With r2SCAN meta-GGA, we obtain for TaNiSi in R-3m a lattice constant a of 3.864 Å, a lattice constant c of 20.90 Å, a density of 9.873 g/cm³, a mean distance to the nearest neighbour of 2.370 Å and a shortest distance between two atoms of 2.323 Å.
With r2SCAN meta-GGA, we obtain for NbAu<sub>4</sub>Ag in P4/mmm, tetragonal a calculated band gap of 0.00 eV.
Calculations on Nb<sub>2</sub>CuZn<sub>3</sub> in P6<sub>3</sub>/mmc, hexagonal with MACE-MPA-0 (machine-learned potential) yield a bulk modulus of 142 GPa.
Calculations on K<sub>2</sub>ZrF<sub>6</sub> in C2/c, monoclinic with HSE06 hybrid DFT yield a lattice constant a of 6.594 Å, a lattice constant b of 11.55 Å and a lattice constant c of 6.997 Å. Measurements on it find a = 6.566, b = 11.444, c = 6.942 Å (295 K, synchrotron powder X-ray diffraction, on the paper's own axes).
With DFT (PBEsol), we obtain for the (111) facet of Ni<sub>6</sub>In<sub>2</sub>C in Fm-3m, cubic (8.6 Å film) a work function of 4.89 eV.
With r2SCAN meta-GGA, we obtain for a thin film exposing the (100) face of Ru<sub>4</sub>Ni<sub>3</sub> (about 8 Å thick ({221} on the underlying cubic axes), with Ir for the outermost Ru) a density of states within about 0.2 eV of the Fermi level of 1.331 states/eV per atom.
Calculations on Zn substituting for Ni in Ba3NiO4 in R-3c (1 in 4) with DFT (PBEsol) yield a net spin moment of the cell of 6 μB and a largest spin moment on one atom of 1.231 μB.
With r²SCAN+SOC, we obtain for a lanthanum-for-strontium substitution (site 2 of 2) in BaSr<sub>2</sub>Cu in R3m, rhombohedral (1 in 14) a density of states within about 0.4 eV of the Fermi level of 1.044 states/eV per atom.
Calculations on the (10-10) facet of ZrPtSi in P6<sub>3</sub>mc, hexagonal (7.3 Å film) with HSE06 hybrid DFT yield a calculated band gap of 0.00 eV.
Calculations on an antimony-for-sulfur substitution (site 3 of 3) in MgLa<sub>3</sub>AlS<sub>7</sub> in P6<sub>3</sub>, hexagonal (1 in 14) with r2SCAN meta-GGA yield a net spin moment of the cell of 1 μB and a largest spin moment on one atom of 0.323 μB.
With DFT (PBEsol), we obtain for Ba<sub>3</sub>NbFe<sub>2</sub>O<sub>9</sub> in P-3m1, trigonal a largest spin moment on one atom of 2.900 μB.
Calculations on an oxygen-for-nitrogen substitution (next to 6 Ta) in Ta<sub>2</sub>Nb<sub>2</sub>CN<sub>3</sub> in P-3m1, trigonal (16.7% O) with WC yield a density of states within about 0.4 eV of the Fermi level of 0.395 states/eV per atom.
With optB86b-vdW, we obtain for the (001) facet of YS<sub>2</sub> in P2<sub>1</sub>/c, monoclinic (3.9 Å film) an ionization energy of 6.38 eV.
Calculations on the (001) facet of K<sub>2</sub>CdGeSe<sub>4</sub> in I-42m, tetragonal (6.8 Å film) with HSE06 hybrid DFT yield an ionization energy of 6.24 eV.
With r²SCAN+rVV10, we obtain for an indium-for-lead substitution in tetragonal PbO (1 in 16) a net spin moment of the cell of 1 μB and a largest spin moment on one atom of 0.258 μB.
Calculations on the (11-20) facet of ordered Hf<sub>0.5</sub>Ti<sub>0.5</sub>N in P6<sub>3</sub>/mmc, hexagonal (7.7 Å film) with r²SCAN+SOC yield a density of states within about 0.2 eV of the Fermi level of 0.371 states/eV per atom.
Calculations on the (010) facet of Rh<sub>5</sub>Si<sub>3</sub> in Pbam, orthorhombic (15.2 Å film) with r2SCAN meta-GGA yield a work function of 4.32 eV.
With BEEF-vdW, we obtain for the (100) facet of Cu<sub>2</sub>Zn<sub>3</sub> in Fdd2, orthorhombic (6.5 Å film) (remark: doubtful: it includes the strain energy of another functional's geometry) a surface energy of 0.76 J/m2.
With r2SCAN meta-GGA, we obtain for a tantalum-for-magnesium substitution in chalcopyrite MgGeP<sub>2</sub> (25% Ta) a lattice constant a of 5.694 Å, a lattice constant c of 10.92 Å, a mean distance from the doped site to its 4 nearest neighbours of 2.399 Å and a change in volume per atom of 0.317 %.
Calculations on a neutral Al-on-Ni antisite (next to 3 Al and 9 Ni) in NiAl in P-3m1 (54-atom cell, Al-rich) with r2SCAN meta-GGA (remark: doubtful: the cells may be in different spin or electronic states, so their differences needn't come from the stated change) yield a formation energy of -1.68 eV.
With HSE06 hybrid DFT, we obtain for AlB<sub>2</sub>N<sub>3</sub> in Pm, monoclinic a calculated widest gap near the Fermi level of 4.560 eV and a calculated gap between filled and empty levels of 4.560 eV.
With DFT-LDA, we obtain for the neutral aluminum vacancy in AgCu<sub>2</sub>Al in P4mm, tetragonal (32-atom cell, from the pure elements) (remark: doubtful: it includes the strain energy of another functional's geometry) a formation energy of 1.85 eV.
With r²SCAN+D3(BJ)-ATM, we obtain for the (0001) facet of Ti<sub>2</sub>Pd<sub>2</sub>Sn in R-3m, rhombohedral (14.2 Å film) a work function of 3.76 eV.
With BEEF-vdW, we obtain for a sheet of SrH2S2 in P-3m1 (1 layer) a calculated band gap of 3.71 eV.
With DFT (PBEsol), we obtain for the neutral cobalt vacancy (site 1 of 2) in IrRhCoAl<sub>3</sub> in Pmm2, orthorhombic (48-atom cell) a mean outward shift of the defect site's first shell of neighbours of -0.066 Å and a largest shift of a host atom of 0.090 Å.
With r²SCAN+D3(BJ)+SOC, we obtain for an ultrathin sheet of InGa<sub>5</sub>Te<sub>3</sub>Se<sub>3</sub> in Cm, monoclinic (1 layer) (remark: doubtful) an electron affinity of 3.47 eV.
Calculations on the (001) facet of Cs<sub>2</sub>VF<sub>4</sub> in I4/mmm, tetragonal (14.6 Å film) with vdW-DF-C09 (remark: not the ground state) yield a net magnetic moment of 0.43 μB/atom.
Calculations on a gallium-for-cadmium substitution (next to 1 Se and 5 Te) in ordered CdSe<sub>0.5</sub>Te<sub>0.5</sub> in P4/nmm, tetragonal (25% Ga) with r2SCAN meta-GGA yield a density of states within about 0.4 eV of the Fermi level of 0.141 states/eV per atom.
Calculations on Hf<sub>3</sub>Zr<sub>2</sub>TiN<sub>6</sub> in P-3m1, trigonal with r2SCAN meta-GGA yield a lattice constant a of 3.184 Å and a lattice constant c of 15.62 Å.
With DFT (PBEsol), we obtain for Sc<sub>2</sub>RhPd in P4/mmm, tetragonal a formation energy of -0.94 eV/atom.
With OFR2, we obtain for Ca<sub>2</sub>Mg<sub>3</sub>ZnIn in P-1, triclinic a density of states within about 0.4 eV of the Fermi level of 0.520 states/eV per atom.
Calculations on CsCdTlCl6 in P312 with HISS (remark: doubtful) yield a hole mass (harmonic mean over directions) of 3.704 m_e.